formula; symmetry; system; experimental value; method; remark; result
MnS₂; #205; -; MnS2 (hauerite (pyrite type), Pa-3): density = 3.463 g/cm³ (natural mineral, specific gravity); DFT (PBEsol); -; "a-axis length 5.437 angstrom; volumetric mass density 4.920 g/cm³; mean nearest-neighbor separation 2.255 angstrom"
TaZrYLu; #25; -2.25% biaxial strain in the (001) plane; -; r2SCAN meta-GGA; -; "a-axis length 3.180 angstrom; unit-cell parameter b 5.030 angstrom; unit cell dimension c 6.028 angstrom; volumetric mass density 9.230 g/cm³; mean nearest-neighbor separation 3.049 angstrom; shortest Y–X distance (X in the first shell) 3.165 angstrom"
FeBiO₃; #161; -1% biaxial strain in the (0001) plane; "unstrained FeBiO3 (R3c): density = 8.38 g/cm³ (bulk); unstrained FeBiO3 (R3c): a = 5.564, c = 13.835 Å (296 K, diffraction)"; DFT (PBEsol); not the ground state; "a-axis length 5.405 angstrom; unit cell dimension c 13.52 angstrom; volumetric mass density 9.113 g/cm³; mean nearest-neighbor separation 2.022 angstrom; shortest Bi–X distance (X in the first shell) 2.369 angstrom; longest Bi bond length in the first coordination shell 2.426 angstrom"
PdRuGe; #129; -1.5% biaxial strain in the (001) plane; -; DFT (PBE); -; "a-axis length 3.795 angstrom; unit cell dimension c 6.471 angstrom; volumetric mass density 9.985 g/cm³; mean nearest-neighbor separation 2.478 angstrom; shortest Ge–X distance (X in the first shell) 2.457 angstrom; longest Ge bond length in the first coordination shell 2.773 angstrom"
stannite Cu2MnSnS4; I-42m; +1.5% biaxial strain in the (001) plane; unstrained Cu2MnSnS4 (tetragonal, I-42m): a = 5.506 Å, density = 4.343 g/cm³ (X-ray density); DFT (PBEsol); -; "a-axis length 5.496 angstrom; unit cell dimension c 10.46 angstrom; volumetric mass density 4.507 g/cm³; mean nearest-neighbor separation 2.313 angstrom; shortest Sn–X distance (X in the first shell) 2.464 angstrom; longest Sn bond length in the first coordination shell 2.464 angstrom"
Ga₂NbScSb₂; #38; +1.6% biaxial strain in the (001) plane; -; DFT (PBEsol); -; "a-axis length 3.994 angstrom; unit-cell parameter b 4.004 angstrom; unit cell dimension c 14.82 angstrom; volumetric mass density 7.298 g/cm³; mean nearest-neighbor separation 2.832 angstrom; shortest Nb–X distance (X in the first shell) 2.897 angstrom"
ordered Ba₀.₅Sr₀.₅Si₂; #164; -; -; DFT (PBE); -; "a-axis length 4.032 angstrom; unit cell dimension c 10.45 angstrom; volumetric mass density 3.806 g/cm³; mean nearest-neighbor separation 2.706 angstrom"
LaSbSc2O6; R32; at 16 GPa; -; r2SCAN meta-GGA; -; "a-axis length 5.609 angstrom; unit cell dimension c 13.26 angstrom; volumetric mass density 6.157 g/cm³; mean nearest-neighbor separation 2.076 angstrom; shortest Sc–X distance (X in the first shell) 2.020 angstrom; longest Sc bond length in the first coordination shell 2.062 angstrom"
Cu₂Co₈TaTi; #160; -2% uniaxial strain along [0001]; -; DFT (PBEsol); -; "a-axis length 4.627 angstrom; unit cell dimension c 22.10 angstrom; volumetric mass density 10.06 g/cm³; mean nearest-neighbor separation 2.399 angstrom; shortest Cu–X distance (X in the first shell) 2.637 angstrom; longest Cu bond length in the first coordination shell 2.833 angstrom"
FeMnHgO₄; #7; -; -; PBE+U; -; "a-axis length 3.020 angstrom; unit-cell parameter b 5.733 angstrom; unit cell dimension c 9.910 angstrom; interaxial angle β in the conventional cell 90.90 °"
W2Se3Te; P3m1; at 8 GPa; -; rev-vdW-DF2; -; "a-axis length 3.276 angstrom; unit cell dimension c 12.51 angstrom; volumetric mass density 10.46 g/cm³; mean nearest-neighbor separation 2.553 angstrom; shortest Te–X distance (X in the first shell) 2.694 angstrom; longest Te bond length in the first coordination shell 2.694 angstrom"
ZrTaSi2; Pmmm; -; -; DFT (PBE); -; "a-axis length 3.741 angstrom; unit-cell parameter b 3.806 angstrom; unit cell dimension c 4.762 angstrom; volumetric mass density 8.039 g/cm³; mean nearest-neighbor separation 2.669 angstrom; shortest Ta–X distance (X in the first shell) 2.669 angstrom"
MgCu2-type V₂Zr; -; -; a = 7.44 Å (hydrogen-free compound), density = 6.4 g/cm³; r2SCAN meta-GGA; -; "a-axis length 7.337 angstrom; volumetric mass density 6.496 g/cm³; mean nearest-neighbor separation 2.743 angstrom; shortest Zr–X distance (X in the first shell) 3.042 angstrom; longest Zr bond length in the first coordination shell 3.177 angstrom"
As₂Te₃; -; two-dimensional (2D) nanosheet, +1.5% uniaxial strain along a shortest lattice vector; -; DFT (PBEsol); -; "a-axis length 4.033 angstrom; unit-cell parameter b 9.892 angstrom; mean nearest-neighbor separation 2.716 angstrom; vertical height h between the lowest and highest atoms 5.981 angstrom; shortest As–X distance (X in the first shell) 2.635 angstrom; longest As bond length in the first coordination shell 2.929 angstrom"
ordered GeS₀.₅Se₀.₅; #31; -; -; rev-vdW-DF2; -; "a-axis length 3.786 angstrom; unit-cell parameter b 10.77 angstrom; unit cell dimension c 4.353 angstrom; volumetric mass density 4.796 g/cm³; mean nearest-neighbor separation 2.515 angstrom; shortest Se–X distance (X in the first shell) 2.583 angstrom"
ordered Hf₀.₂₅Zr₀.₅Ti₀.₂₅O₂; #111; at 10 GPa; -; DFT (PBEsol); -; "a-axis length 4.972 angstrom; unit cell dimension c 4.981 angstrom; volumetric mass density 7.240 g/cm³; mean nearest-neighbor separation 1.975 angstrom; shortest Zr–X distance (X in the first shell) 2.061 angstrom; longest Zr bond length in the first coordination shell 2.283 angstrom"